DFT results

Pd6AlSb in Cmmm | r²SCAN | enthalpy of formation -0.51 eV per atom
Sn2Hg2ZnSe5 in I-4m2 | PET-MAD-S 1.6 (machine-learned potential) | enthalpy of formation -0.27 eV per atom
ZrSe2 (zirconium diselenide) in R-3m, same cell size and shape as SnSe2 | r2SCAN+D3(BJ) | arithmetic mean of the Voigt and Reuss shear moduli 16.73 GPa | isotropic Young's modulus in the Voigt–Reuss–Hill (VRH) scheme 42.30 GPa | single-crystal elastic constant C11 108.5 GPa | single-crystal elastic constant C12 21.13 GPa | single-crystal elastic constant C13 7.85 GPa
K2CdCl4 in C2/m | PBEsol+D3(BJ) (remark: doubtful) | hole effective mass m_h* harmonically averaged over directions 1.332 mₑ
Ag2AuSb4 in C2/m | TM | DOS near E_F (about ±0.2 eV) 0.521 states/eV per atom
TiReFe4 in F-43m | PET-OMat-S (machine-learned potential) | aggregate compressional wave velocity V_P 5.227 km s⁻¹ | isotropic aggregate V_S 2.856 km s⁻¹ | elastic Debye temperature θ_D 411.4 K
C13H6F4O4S in P2_12_12_1 | rVV10 | cell volume per atom 10.6 Å³ per atom [experimental value: volume = 10.89 Å³/atom (120 K, diffraction)]
CaNi3Si2 in P6/mmm, (10-10)-plane biaxial strain: +2% | WC | calculated energy gap 0.00 eV
ordered Hf2.5Zr0.5CP in Amm2, (100)-plane biaxial strain: +1.5% | HSE06 | calculated energy gap 0.00 eV
SnPt3Te8 in P-3m1, (0001)-plane biaxial strain: +2% | r2SCAN+D3(BJ) | DOS near E_F (about ±0.4 eV) 0.358 states/eV per atom | elastic strain energy 9.208 meV per atom | average in-plane normal stress (+ tensile, − compressive) 2.756 GPa
TaW2Mo3 in I4/mmm | r²SCAN | cell volume per atom 16.0 Å³ per atom
Hf4BP3 in Pm-3m | revTPSS | enthalpy of formation -1.11 eV per atom
alpha-Zn3P2 in P42/nmc, -3% biaxial strain in the (001) plane | HSE06 | strain along the (001) plane normal 2.871 %
CaIrO3-type ferric oxide, (010)-plane biaxial strain: +2.4% | GGA-PBEsol | magnetic moment 1.20 Bohr magnetons per atom [experimental value: unstrained Fe2O3 (phase not stated): saturation moment per atom = 0.48 μB (saturation moment at 0 K, printed per Fe atom, ferromagnetic form)]
ScMnH5 in C2/c | r²SCAN (remark: doubtful; without LO-TO splitting) | highest optical phonon frequency at Γ 2044 cm⁻¹
AgHg2GaSe3S in Cm | GW (G0W0 from HSE06) | calculated lowest direct bandgap 0.714 eV
TiReS3Se in R3m | r2SCAN+rVV10 | cell volume per atom 18.7 Å³ per atom
Pb2ZrSnO6 in Pmm2, +2% biaxial strain in the (001) plane | TASK (remark: doubtful) | hole effective mass m_h* harmonically averaged over directions 1.783 mₑ
ordered In0.75Al0.25As in R-3m, same cell size and shape as In3AlP4 | HSE06 | calculated energy gap 0.00 eV
TiRh in P4/mmm, shear strain of +3% between the [100] and [001] directions | GGA-PBEsol | DOS near E_F (about ±0.2 eV) 1.218 states/eV per atom | mean Fermi velocity ⟨v_F⟩ 3.536 10⁵ m/s | elastic strain energy 2.015 meV per atom | shear stress 1.619 GPa
CdAs2 (cadmium diarsenide) in I4_122 | mBEEF | cell volume per atom 25.7 Å³ per atom
Rh4InAl3 in P4/mmm, -3% biaxial strain in the (001) plane | r²SCAN | a-axis length 4.140 angstrom | lattice parameter c 6.474 angstrom | ρ 9.091 g/cm3 | mean nearest-neighbour distance 2.597 angstrom | minimum distance from Al to its nearest neighbors 2.565 angstrom | longest Al bond length in the first coordination shell 3.237 angstrom
Sn2Ge5Se3Te4 in Cm, (100)-plane biaxial strain: +1% | GGA-PBEsol | elastic strain energy 1.595 meV per atom | average in-plane normal stress (+ tensile, − compressive) 1.012 GPa
Co2VSi2 in I4/mmm | HSE06 (remark: doubtful: a missing or small moment may come from starting with too little spin, or none) | DOS near E_F (about ±0.2 eV) 0.351 states/eV per atom | arithmetic mean of the Voigt and Reuss shear moduli 91.17 GPa | isotropic Young's modulus in the Voigt–Reuss–Hill (VRH) scheme 239.4 GPa | single-crystal elastic constant C11 315.7 GPa | single-crystal elastic constant C12 155.7 GPa | single-crystal elastic constant C13 144.5 GPa